DFT results

A substitutional Li impurity at the Hg site (LiHg) (site 3 of 4) in Zn<sub>3</sub>Hg<sub>4</sub>Se<sub>2</sub>Te<sub>5</sub> (Cm) (1/12 substitution) was studied in r²SCAN, where its length of lattice vector a equals 7.586 Å, its b lattice parameter equals 4.380 Å, its c-axis lattice parameter equals 25.59 Å, its average nearest-neighbor distance at the 4-coordinate dopant site equals 2.614 Å and its change in average atomic volume equals -1.650 %.
A substitutional Ge impurity at the Sn site (GeSn) in Sr<sub>2</sub>SnO<sub>4</sub> (distrontium stannate) (P4<sub>2</sub>/ncm) (1/4 substitution) was studied in PBEsol+U, where its calculated widest DOS gap near the Fermi level E<sub>F</sub> equals 2.839 eV and its calculated electronic gap between occupied and empty levels equals 2.839 eV. As measured, undoped Sr2SnO4 (Cmce) has an optical gap of 4.6 eV (roughly, at an unstated temperature, by optical absorption).
Within HSE06, a (11-20)-oriented surface of ZnBeTe<sub>2</sub> (P3m1) (10.3 Å thick film) is found to have a specific surface energy of 0.2 J m⁻².
Within HSE06, ordered Sn<sub>0.125</sub>Ge<sub>0.4375</sub>Si<sub>0.4375</sub> (Pm) is found to have a calculated widest DOS gap near the Fermi level E<sub>F</sub> of 0.481 eV and a calculated electronic gap between occupied and empty levels of 0.481 eV.
A substitutional Sn impurity at the Au site (SnAu) in purple plague (gold dialuminide) (7.69% Sn-doped) was studied in r²SCAN, where its length of lattice vector a equals 6.039 Å, its average nearest-neighbor distance at the 8-coordinate dopant site equals 2.790 Å and its change in average atomic volume equals 1.429 %.
AgGaS<sub>2</sub> (AGS) (Fdd2) was studied in r²SCAN, where its cell volume per atom equals 21 Å^3/atom. Measurements on AgGaS2 (I-42d) find a volume of 21.30 Å³/atom (diffraction).
Zr<sub>8</sub>C<sub>3</sub>N<sub>2</sub> (C2/m) was studied in PET-OMat-S (machine-learned potential), where its cell volume per atom equals 16 Å^3/atom.
Within GAM, a substitutional Co impurity at the Nb site (CoNb) in Cr3Si-type triniobium aluminide (1/24 substitution) is found to have a density of states N(E) averaged over approximately E<sub>F</sub> ± 0.4 eV of 1.204 states/eV per atom.